Calculated properties

Measurements on V2O5 (C2/m) find a volume of 12.42 Å³/atom (diffraction).
Task: estimate the r²SCAN+U+rVV10 result for V2O5 (space group C2/m).
Answer: mean atomic volume 11.0 A^3/atom

Q: What does r²SCAN+rVV10 give for orthorhombic CoSiN₂ (space group No. 33)?
A: The density is 4.73 g/cm³, the energy relative to competing phases is 35 meV atom⁻¹ and the E_coh is 5.61 eV/atom.

Task: estimate the HSE06 result for orthorhombic MgNi₂O₃ (space group No. 71).
Answer: mean atomic volume 9.1 A^3/atom

Q: What does BEEF-vdW give for hexagonal NaPd₇ (space group No. 194) (remark: the magnetic order is undecided)?
A: The magnetic moment per atom is 0.24 μ_B/atom.